Calculated properties

W2S3Se (P2/m), sheet, 2 layers; PBE+D3(BJ); directionally averaged hole effective mass (harmonic mean): 1.121 m₀
Ga2SeS, neutral S vacancy in a sheet, 32-atom cell; PBE; VBM depth below vacuum: 5.63 eV
Ga₂Au, (111)-cut slab, roughly 14 Å in thickness, outermost Ga sites occupied by Sb; r2SCAN+rVV10; density of states within about 0.2 eV of the Fermi energy: 0.321 states/eV per atom
monoclinic VLi₂O₃ (Cc, monoclinic), (010) face, slab thickness = 4.2 Å; PBE; total magnetic moment per atom: 0.17 Bohr magnetons per atom
orthorhombic AgMgN (Pnma, orthorhombic), (010) face, slab thickness = 3.6 Å; PET-MAD-S 1.6 (machine-learned potential); γ_surf: 0.77 J m⁻²
hexagonal-diamond Ge (P63/mmc), neutral H interstitial, 36-atom cell, from the pure elements; PBEsol; energy of formation: 1.34 eV
tetragonal Pt₂LaGeSi (P4/nmm, tetragonal), (100) face, slab thickness = 4.4 Å; MACE-MPA-0 (machine-learned potential); γ_surf: 1.02 J m⁻²
brucite (H₂MgO₂), two-dimensional crystal, 4 layers thick; HSE06@PBE; theoretical minimum direct energy gap: 5.011 eV
rhombohedral Sb₂SSeTe (R3m, rhombohedral), two-dimensional crystal, 1-layer; PBE+D3(BJ) (remark: doubtful); EA: 4.87 eV
cubic zirconium nitride; r²SCAN; atomic volume: 12.1 Å³ per atom [measured: volume 11.99 Å³/atom (diffraction)]
trigonal ordered Mg₀.₅Cd₀.₅Te (P3m1, trigonal), (112̄0) face, slab thickness = 6.9 Å; PBEsol; theoretical energy band gap: 2.19 eV
VTaNbC3 (P3m1); r²SCAN; cell length a: 3.106 angstrom; c lattice constant: 7.529 angstrom
cubic CoFeNbSi (F4̄3m, cubic), (110) face, slab thickness = 6.2 Å; PBE; vacuum work function: 4.29 eV
PtAu (P4/mmm); PBEsol; bulk modulus: 230 GPa
tetragonal Cu₂LaGe₂ (I4/mmm, tetragonal); r²SCAN; cell length a: 4.216 angstrom; c lattice constant: 10.16 angstrom [measured: a = 4.265, c = 10.17 Å (CeAl2Ga2 type)]
WCu (P4/mmm), (110) surface, 7.5 Å film; PBEsol (remark: doubtful: it includes the strain energy of another functional's geometry); γ_surf: 2.76 J m⁻²
trigonal ordered In₀.₇₅Ga₀.₂₅Se₀.₇₅S₀.₂₅ (P3m1, trigonal), neutral sulfur vacancy, 32-atom supercell, referenced to the pure elements; LDA (remark: doubtful: it includes the strain energy of another functional's geometry); energy of formation: 2.74 eV
InAlPSb (Pmm2), neutral P vacancy, 32-atom cell, from the pure elements; MACE-MPA-0+D3(BJ) (machine-learned potential); energy of formation: 2.02 eV
trigonal ordered Si₀.₅Ge₀.₅ (P3m1, trigonal), neutral germanium interstitial, biaxial ε∥ = +1.5% in (0001) ({111} in cubic indices), 24 atoms/cell, Ge-rich chemical potentials; PBEsol (remark: doubtful); energy of formation: 2.92 eV
trigonal Sn₂GeSeTe₂ (P3m1, trigonal), (112̄0) face, slab thickness = 8.5 Å; HSEsol; VBM depth below vacuum: 5.14 eV
hexagonal Sn₃Sc (P6₃/mmc, hexagonal), neutral scandium on the tin site, in the scandium-rich limit, using a cell of 24 atoms; PBEsol; energy of formation: -1.58 eV
orthorhombic ordered Hf₀.₅Ti₀.₅Si (Pmn2₁, orthorhombic), substitutional zirconium on the hafnium site, 25% Zr doping; PBEsol; density of states within about 0.4 eV of the Fermi energy: 0.349 states/eV per atom
trigonal V₂Si₃C₅ (P3m1, trigonal), substitutional antimony on the silicon site (site 2 of 3), sublattice concentration 1/12; r²SCAN; density of states within about 0.4 eV of the Fermi energy: 0.335 states/eV per atom; spin polarization near the Fermi level: 25.72 %; net spin magnetic moment per cell: 2.775 μB; maximum local spin moment: 0.313 μB
ZrTiSeTe3 (Pm); PBE+D3(BJ); density of states within about 0.4 eV of the Fermi energy: 0.386 states/eV per atom